Simulation summary

Calculations on a slab cut parallel to the (001) plane of SrMgZn (about 8 Å thick (on the ordered crystal's own axes), with Ba for the outermost Sr) with HSE06 yield a N(E) within ~0.2 eV of EF of 0.737 states/eV per atom. With rev-vdW-DF2, we obtain for a neutral Zr monovacancy in Zr3N in R-3c (32-atom cell) a N(E) within ~0.4 eV of EF of 0.856 states/eV per atom. Calculations on Ba2As3P3 in Cm with PET-OMat-S (machine-learned potential) yield an isotropic shear modulus μ (Hill approximation) of 19.79 GPa, a Young's modulus (Voigt–Reuss–Hill average) of 50.24 GPa, a Γ-point frequency of the computational cell's topmost phonon branch of 341.7 cm^-1, a ΔE_mix vs. C2/m BaP3 and C2/m BaAs3 of 33.17 meV per atom, a polycrystalline Poisson's ratio ν (Hill average) of 0.269 and an aggregate compressional wave velocity VP of 3.735 km s⁻¹. Calculations on Bi3SeS3 in P21/m with PBEsol yield a minimum atomic pair distance r_min of 2.671 Å. With MACE-MPA-0+D3(BJ) (machine-learned potential), we obtain for Cs2Na4CuAgO4 in Cmmm a volume of 18.2 Å³ per atom. With PBEsol+SOC, we obtain for Se replacing Br in CsBeBr3 in R3m (1 in 27) a total magnetization of the cell of 0.977 μB, a max. atomic spin moment ms of 0.463 μB and a largest orbital moment magnitude on any atom of 0.180 μB. Calculations on neutral antisite Pd on the Li sublattice (next to 4 Li and 4 Pd) in Li2PdSb in F-43m (32-atom cell) with WC yield a N(E) within ~0.4 eV of EF of 0.334 states/eV per atom. Calculations on Nb2Rh3Zn(110) surface in P4/mmm (8.1 Å film) with v2-sregTM yield a N(E) within ~0.2 eV of EF of 0.883 states/eV per atom. With PBEsol, we obtain for a neutral H interstitial in InGa7As8 in Pm (32-atom cell, from the pure elements) (remark: doubtful) an energy of formation of 1.44 eV. With PBEsol, we obtain for the (001) surface of KInS in Cmcm (15.0 Å film) an EA of 2.92 eV. Calculations on Ga3P2As(010) surface in Cc (5.8 Å film) with r2SCAN+D4 yield an ionization potential (IP) of 5.52 eV. With r2SCAN, we obtain for HfGa2-type TiAl2 an a of 3.949 Å and a length of lattice vector c of 24.17 Å. In experiments on it, a = 3.967, c = 24.297 Å. With HSE06, we obtain for Ti2Ru(001) surface in Cmcm (11.0 Å film) a N(E) within ~0.2 eV of EF of 0.654 states/eV per atom. Calculations on Pb2CdSnTe4 in R3m with MACE-MPA-0 (machine-learned potential) (remark: without LO-TO splitting) yield a maximum zone-center phonon frequency (no LO-TO splitting) of 133 cm^-1. Calculations on Hf substituting for Mg in MgCN2 in R-3m (1 in 16) with r2SCAN yield an a of 3.246 Å, a length of lattice vector c of 14.26 Å, a mean distance between the dopant and its 6 nearest neighbours of 2.189 Å and a lattice volume change on a per-atom basis of 0.397 %. Calculations on Mn2Fe5Co(11-20) surface in P3m1 (4.9 Å film) with PBEsol (remark: doubtful: the cells may differ in a second way, such as a distortion that only some of them made, so their differences needn't come from the stated change) yield a magnetic moment of 1.57 μ_B/atom.